DFT results

MACE-MPA-0 (machine-learned potential) run on TiIr (No. 65), +1.5% (001) biaxial strain, out-of-plane dimension fixed finished: wavenumber of the lowest-lying optical phonon at the Brillouin zone centre (negative if imaginary) = 74.89 cm^-1
vdW-DF run on ScTi5 (P-62m) finished: enthalpy of formation = 0.02 eV/atom
SCAN+rVV10 run on Si5C3 (No. 121) finished: enthalpy of formation = 0.05 eV/atom
PET-OMat-S (machine-learned potential) run on MnRe3Ga4Si4 (No. 107) finished: mean atomic volume = 13.7 Å3/atom
DFT-PBEsol run on LaNi2P2 (No. 139) finished: ρ = 7.084 g/cc, mean nearest-neighbor separation = 2.440 Å, unit cell dimension a = 3.962 Å, c-axis length = 9.502 Å, average of the 16 shortest interatomic distances from the La site = 3.079 Å; vs measured: a = 4.007, c = 9.632 Å (295 K, X-ray diffraction)
SOGGA11 run on KTe (Pbam), -2.4% biaxial strain in the (001) plane, other dimensions held finished: calculated minimum direct band gap = 1.069 eV
DFT-r2SCAN run on InAl3As4 (No. 215), under uniaxial strain of +0.8% in the [001] direction finished: wavenumber of the lowest-lying optical phonon at the Brillouin zone centre (negative if imaginary) = 75.82 cm^-1, directionally averaged lattice thermal conductivity κL at 300 K = 30.93 W/(m·K), κ_lat ⊥ c at 300 K = 30.86 W/(m·K), c-axis component of the lattice thermal conductivity tensor at 300 K = 31.08 W/(m·K), mean κ_lat of the monoisotopic crystal at T = 300 K = 31.02 W/(m·K)
optB88-vdW run on Fe5Al4Si (P4/mmm) finished: mean atomic volume = 11.5 Å3/atom
r2SCAN+D3(BJ)-ATM run on Rb3K3Te2F2 (No. 69) finished: εs = 8.5
optB88-vdW run on manganese copper nitride (Mn3CuN) (No. 115) finished: net magnetic moment μ = 0.00 Bohr magnetons per atom
DFT-r2SCAN run on tungsten (W), uniaxially strained by +1% along [111], zero transverse strain finished: basal-plane resistivity scaling figure of merit (ρ0λ) = 9.021 10⁻¹⁶ Ω m², ρ0 × λ (∥ c) = 9.182 10⁻¹⁶ Ω m², strain energy Es = 2.063 meV atom⁻¹, tension-positive uniaxial stress = 4.433 GPa
DFT-HSE06 run on YScSe2 (No. 160) finished: wavenumber of the lowest-lying optical phonon at the Brillouin zone centre (negative if imaginary) = 145.1 cm^-1
DFT-r2SCAN run on ScZr4Sn (No. 65) finished: enthalpy of formation = -0.30 eV/atom
DFT-r2SCAN run on MgPd2 (No. 227) (remark: doubtful) finished: DOS within ~0.2 eV of EF = 0.539 states/eV per atom
DFT-PBEsol run on La6N4SO (C2/m) (remark: without LO-TO splitting) finished: maximum zone-center phonon frequency (no LO-TO splitting) = 395 cm^-1
DFT (LDA) run on CuAlSn2O6 (No. 146) finished: wavenumber of the lowest-lying optical phonon at the Brillouin zone centre (negative if imaginary) = 95.22 cm^-1